Compound, Symmetry, System, Method, Remark, Result, expt.
NiSnSb, Pmn21, "(110) surface, 8.7 Å film", DFT (r2SCAN), -, average DOS within approximately ±0.2 eV of the Fermi level 0.427 states/eV per atom, -
orthorhombic CdZn2CuTiMg2Si2, Amm2, -, PET-MAD-S 1.6 (machine-learned potential), -, K_0 88 GPa, -
Chevrel-phase Mo6KS8, -, "neutral H in an interstitial position (H_i), 30-atom cell, from the pure elements", r²SCAN+D3(BJ), -, formation energy E_f -0.08 eV, -
orthorhombic SnTiS2Se2, Imm2, "(110) face, 10.2 Å film", DFT (r2SCAN), -, γ_surf 0.25 J/m^2, -
orthorhombic ordered PbS0.75Se0.25, Cmmm, "Sn substituting for Pb (SnPb) (next to 5 S and 1 Se), 1 in 16", DFT (LDA), -, substitution energy 0.29 eV, -
hexagonal zirconium monoxide, -, "(10-10) face, 7.6 Å film", v2-sregTM, -, theoretical electronic band gap 0.00 eV, -
orthorhombic Ru5Nb2Ta, Pbam, -, DFT (r2SCAN), -, average DOS within approximately ±0.4 eV of the Fermi level 0.505 states/eV per atom, -
orthorhombic AlPt3Fe2, Cmmm, "(010) face, 11.7 Å film", EAM (force field), -, γ_surf 2.17 J/m^2, -
monoclinic Mg5P8, C2/m, "Na substituting for Mg (NaMg) (site 3 of 3), 1 in 20", hybrid DFT (HSE06), doubtful: it includes the strain energy of another functional's geometry, substitution energy 1.62 eV, -
orthorhombic FeCu2GeSe4, Fmm2, "Ni substituting for Cu (NiCu), 1 in 8", hybrid DFT (HSE06), -, total spin magnetic moment of the cell 1 μ_B; maximum local spin moment 3.419 μ_B, -
hexagonal close-packed barium, -, "(0001) face, 10.7 Å film", r²SCAN+D3(BJ), -, γ_surf 0.39 J/m^2, -
tetragonal ordered Cd0.25Hg0.375Zn0.375S, P-4, "Sb substituting for Cd (SbCd) (site 1 of 2), 1 in 4", hybrid DFT (HSE06), -, theoretical largest spacing between adjacent energy levels near the Fermi level 1.181 eV; theoretical energy gap between occupied and unoccupied states 0.000 eV, -
Ag3Au2, -, "slab model of the (0001) surface, about 12 Å thick ({111} on the underlying cubic axes), with Li for the outermost Ag", LDA+SOC, -, average DOS within approximately ±0.2 eV of the Fermi level 0.386 states/eV per atom, -
PbSb2O6-type manganese antimonate, -, "(11-20) face, 7.8 Å film", r²SCAN+rVV10, -, net magnetization 0.56 μB per atom, -
CoNi5, P4/mmm, "(110) surface, 3.5 Å film", DFT (PBEsol), -, net magnetization 0.88 μB per atom, -
monoclinic Ag3Te2, P2, "Au substituting for Ag (AuAg) (10-fold site), 1 in 18", vdW-DF3-opt2, -, average DOS within approximately ±0.4 eV of the Fermi level 0.476 states/eV per atom, -
hexagonal Pd5Yb, P6/mmm, -, LAK, -, average DOS within approximately ±0.4 eV of the Fermi level 0.756 states/eV per atom, -
triclinic Bi4Sb2Se4Te5, P1, "Pb substituting for Sb (PbSb) (next to 4 Se and 2 Te), 1 in 4", HLE17, -, theoretical largest spacing between adjacent energy levels near the Fermi level 0.647 eV; theoretical energy gap between occupied and unoccupied states 0.000 eV, -
orthorhombic Cd2Re5MnGe4, Cmmm, -, DFT (r2SCAN), not the ground state, volume 17.8 Å³ per atom, -
orthorhombic zirconia, Pnma, -, hybrid DFT (HSE06), -, volume 14.4 Å³ per atom, ZrO2 (P21/c): volume 11.70 Å³/atom (diffraction)
trigonal Co5Ba5O14, P-3m1, "C substituting for O (CO) (site 1 of 3), 1 in 14", mBEEF, doubtful: it includes the strain energy of another functional's geometry, substitution energy 6.42 eV, -
tetragonal BiYO2I2, P4mm, "neutral interstitial Bi (Bi_i), 24-atom cell, from the pure elements", HSE06+D3(BJ), doubtful: it includes the strain energy of another functional's geometry, formation energy E_f 4.22 eV, -
tetragonal IrPtBaGe2, I-4m2, "neutral Ir-site vacancy (VIr), 25-atom cell", N12, -, average DOS within approximately ±0.4 eV of the Fermi level 0.463 states/eV per atom, -
CuSiO3, Pmma, "Mg substituting for Si, 1 in 8", LC-ωPBE, not the ground state; doubtful, theoretical largest spacing between adjacent energy levels near the Fermi level 6.089 eV, "undoped CuSiO3 (dehydrated dioptase, R-3): band gap 3.52 eV (powder, 300 K, UV-VIS reflectance)"
triclinic ordered Ga0.6Al0.4P0.2As0.8, P1, "neutral Al-on-As antisite (AlAs) (site 4 of 4), 30-atom cell", DFT (r2SCAN), -, "avg. 1NN radial relaxation around the defect (+ outward, − inward) 0.021 angstrom; maximum displacement of a host atom from its unrelaxed position 0.044 angstrom", -
tetragonal NiPt2, I41/amd, "(001) face, 11.4 Å film", vdW-DF-C09, -, average DOS within approximately ±0.2 eV of the Fermi level 1.629 states/eV per atom; near-E_F spin polarization -49.89 %; maximum local spin moment 0.835 μ_B, -
tetragonal PbZrO4, I41md, -, DFT (PBEsol), -, electron band mass 0.27 m_0, -
monoclinic ordered Hg0.4Zn0.6S0.8Se0.2, Cm, "(010) face, 3.9 Å film", BEEF-vdW, -, E_vac − E_CBM 4.14 eV, -
rhombohedral Mo6V, R-3m, "(0001) face, 18.8 Å film", DFT (r2SCAN), -, average nearest-neighbor distance 2.604 angstrom; slab thickness between the outermost nuclei 17.48 angstrom; closest atom–atom distance 2.383 angstrom, -
tetragonal CdMg2CaSe4, I4/mmm, -, hybrid DFT (HSE06), -, heat of formation -1.36 eV atom⁻¹, -
monoclinic Ta2Ti4C5, C2/m, "(110) face, 13.3 Å film", DFT (PBEsol), -, theoretical electronic band gap 0.00 eV, -
rhombohedral SnPdSe2, R-3m, -, rVV10, -, average DOS within approximately ±0.2 eV of the Fermi level 0.603 states/eV per atom; average v_F 6.893 10⁵ m/s, -